crystal, space group, method, atomic volume [Å³ per atom], measured
orthorhombic CoPt2Ni, Cmmm, EAM (force field), 13, -
orthorhombic CsAlBr4, Pnma, PBE, 42, "volume = 38.05 Å³/atom (293 K, diffraction)"
In2Si2O7, C2/m, SevenNet-0 (machine-learned potential), 12, "volume = 11.89 Å³/atom (300 K, diffraction)"
rhombohedral Lu2InSbO6, R3, MACE-MPA-0+D3(BJ) (machine-learned potential), 14, -